Calculated properties

formula  space group  observed  functional  result
RbFeBr3  Pm-3m  -  HSE06  theoretical E_gap 3.1 eV
zircon-type CaCrO4  -  volume = 13.89 Å³/atom (diffraction)  r2SCANh  mean atomic volume 14 Å3/atom
CsCO  I4/mmm  -  HSE06  theoretical E_gap 3.7 eV
Ta4V3  P6/mmm  -  r²SCAN  ΔHf 0.0 eV/atom